Computed values

r2SCAN+rVV10 gives cubic silicon(IV) fluoride (SiF₄) (space group I4̄3m) a volume of 14.4 Å^3/atom. Measurements on it find a volume of 15.83 Å³/atom (diffraction).
r2SCAN gives orthorhombic LiMnSiO₄ (space group Imma) a volume of 9.1 Å^3/atom.
r2SCAN gives orthorhombic LiGaSiO₄ (space group Imma) a volume of 8.8 Å^3/atom. Experimentally, LiGaSiO4 (R3) has a volume of 11.64 Å³/atom (diffraction).
r2SCAN predicts that rhombohedral SrLaNiFeO₆ (space group R3) has a volume of 11.2 Å^3/atom.
r2SCAN+rVV10 predicts that zinc-blende gallium(III) antimonide (space group F4̄3m) has a volume of 28.4 Å^3/atom.
r2SCAN gives cubic Na₃SrMo₄O₁₂ (space group Im3̄m) a volume of 11.8 Å^3/atom.